Simulation summary

DFT-PBEsol run on Mg5MnS6 (space group C2/m) finished: bulk modulus B_0 = 80 GPa
DD-PBE0 run on orthorhombic Bi2OS2 (space group Ibam) finished: calculated largest energy gap near the Fermi level = 2.059 eV, calculated energy gap between occupied and unoccupied states = 2.059 eV [measured: Bi2OS2 (P4/nmm): optical gap = 0.99 eV (from a Tauc plot that assumes a direct transition, at an unstated temperature, by diffuse reflectance, on a powder)]